Calculated properties

compound	symmetry	system	functional	remark	result	expt.
thallium monochloride	Fm-3m, cubic	-	HSE06@PBE	-	computed smallest direct gap 3.299 eV	TlCl (CsCl structure, Pm-3m): smallest direct gap 3.41 eV (4.2 K, X6+ to X6-)
GeSi5N8	R-3m, rhombohedral	-	HSE06@PBE	-	computed band gap 3.75 eV	-
B2 cobalt monoaluminide	-	under an applied pressure of 6 GPa	DFT (PBEsol)	-	density of states within about 0.2 eV of the Fermi level 0.375 states/eV per atom	-
zirconium scandium nitride (ZrSc3N4)	Pm-3m, cubic	-	PET-OMAD-S (machine-learned potential)	-	shear modulus (Hill average) 173.0 GPa; Young's modulus (Hill average) 405.9 GPa; elastic constant C11 454.0 GPa; elastic constant C12 83.02 GPa; elastic constant C44 165.2 GPa	-
B3N2P	Amm2, orthorhombic	-	PBE+D3(BJ)+SOC	-	computed band gap 0.76 eV	-
YTaP2Cl2	R-3m, rhombohedral	-	DFT (PBE)	-	formation energy -0.59 eV/atom	-
Al4TeSe2S	P3m1, trigonal	-	DFT (LDA)	-	computed band gap 0.52 eV	-
alpha-zirconium nitride bromide	-	ε_biax = +1.6% in the (001) plane	PBE+D3(BJ)	-	volume 21.7 Å³/atom	unstrained ZrNBr (Pmmn): volume 21.37 Å³/atom (diffraction)
Cd3Br4Cl2	P-1, triclinic	ε_biax = -2.4% in the (100) plane	DFT (r2SCAN)	doubtful	hole mass (harmonic mean over directions) 1.180 m_e	-
sodium vanadium sulfide (NaVS2)	C2/m, monoclinic	-	DFT (PBEsol)	-	volume 17.0 Å³/atom	NaVS2 (R3m): volume 16.98 Å³/atom (diffraction)
rubidium lead oxide (Rb2PbO2)	P212121, orthorhombic	-	MACE-MPA-0 (machine-learned potential)	-	volume 26.3 Å³/atom	-
hafnium tantalum niobium carbide (HfTa2Nb2C5)	P-1, triclinic	C2/m site ordering	r2SCAN+SOC	-	density of states within about 0.4 eV of the Fermi level 0.301 states/eV per atom	-
thortveitite-type indium digermanate	C2/m, monoclinic	-	DFT (r2SCAN)	-	computed band gap 2.71 eV	band gap 4.43 eV
rutile iron difluoride	P42/mnm, tetragonal	ε_biax = +1% in the (001) plane	DFT (PBE)	doubtful: it relaxed to a cell whose proportions differ from the given one's by over 8%	volume 12.7 Å³/atom	unstrained FeF2 (P42/mnm): volume 12.16 Å³/atom (diffraction)
Cs5Cl4I	P4/mmm, tetragonal	-	DFT (PBE)	-	elastic constant C33 24.56 GPa; elastic constant C44 2.58 GPa	-
BNT	R3, rhombohedral	-0.8% axial strain in the [0001] direction	PET-MAD-S 1.6 (machine-learned potential)	-	energy relative to the unstrained cell 0.375 meV/atom; uniaxial stress, positive in tension -1.284 GPa	-
intermetallic PtZnSn8	C222, orthorhombic	-	PET-OMat-S (machine-learned potential)	-	shear modulus (Hill average) 14.89 GPa; Young's modulus (Hill average) 40.33 GPa	-
ZrTiN2O	Cc, monoclinic	ε_biax = -3% in the (001) plane	DFT (LDA)	-	computed band gap 1.61 eV	-
hafnium tungsten silicide (Hf4WSi5)	R-3m, rhombohedral	-	PW91	-	formation energy -0.37 eV/atom	-
rubidium copper manganese nitride (RbCuMnN2)	P-4m2, tetragonal	under an applied pressure of 3 GPa	DFT (PBE)	-	lattice constant a 3.568 Å; lattice constant c 6.266 Å; density 4.828 g/cm³; mean distance to the nearest neighbour 2.164 Å; shortest distance from Mn to its first shell of neighbours 1.984 Å; longest distance from Mn to its first shell of neighbours 1.984 Å	-
TaWMoC3	P3m1	-	MACE-MPA-0 (machine-learned potential)	-	formation energy -0.11 eV/atom	-
magnesium zinc selenide (MgZnSe2)	Cm, monoclinic	-2.4% axial strain in the [001] direction	DFT (PBE)	-	computed smallest direct gap 1.779 eV	-
indium gallium arsenide (In2Ga3As5)	Imm2, orthorhombic	ε_biax = -0.8% in the (001) plane	DFT (LDA)	-	volume 24.1 Å³/atom	-
Ga2Al3NP4	Cm, monoclinic	ε_biax = -1% in the (100) plane	DFT (PBEsol)	-	longest distance from N to its first shell of neighbours 2.043 Å; strain normal to the (100) plane 0.720 %	-
intermetallic CaAu5	F-43m, cubic	ε_biax = -1% in the (111) plane	vdW-DF	-	computed band gap 0.00 eV	unstrained CaAu5 (AuBe5 type, F-43m): band gap 0 eV (a metal, no gap)
Pd2GeSi	C222	-	BLYP	doubtful: it includes the strain energy of another functional's geometry	formation energy 0.02 eV/atom	-
wurtzite gallium mononitride	P63mc, hexagonal	-	PET-MAD-S 1.6 (machine-learned potential)	-	shear modulus (Hill average) 109.6 GPa; Young's modulus (Hill average) 275.4 GPa; elastic constant C11 348.8 GPa; elastic constant C12 126.9 GPa; elastic constant C13 91.42 GPa; elastic constant C33 381.0 GPa	shear modulus 118 GPa, Young's modulus 294 GPa, C11 390 GPa (298 K), C12 145 GPa (wurtzite, single crystal, bulk), C13 110 GPa (wurtzite, 298 K), C33 398 GPa (single crystal, 300 K)
RuCoAl2	P4/mmm	+6.75% shear strain between [110] and [001]	DFT (LDA)	-	density of states within about 0.2 eV of the Fermi level 0.574 states/eV per atom; mean Fermi velocity 3.824 10⁵ m/s; energy relative to the unstrained cell 23.55 meV/atom; shear stress 9.343 GPa	-
Cs2Ni3P2I2	Fmm2, orthorhombic	under an applied pressure of 1 GPa	DFT (PBEsol)	-	longest distance from Cs to its first shell of neighbours 3.840 Å; change in volume -6.118 %	-
intermetallic CoCu3	Cmmm, orthorhombic	ε_biax = -1.5% in the (001) plane	DFT (PBEsol)	-	volume 10.9 Å³/atom	-
intermetallic Y2CoAl8	P4/mmm, tetragonal	under an applied pressure of 5 GPa	DFT (PBE)	-	lattice constant a 4.144 Å; lattice constant c 10.98 Å; density 3.986 g/cm³; mean distance to the nearest neighbour 2.705 Å; shortest distance from Al to its first shell of neighbours 2.435 Å; longest distance from Al to its first shell of neighbours 2.968 Å	-
trigonal dilithium hexafluorozirconate	-	-	PET-OMat-S (machine-learned potential)	-	volume 11.5 Å³/atom	volume 11.09 Å³/atom (diffraction)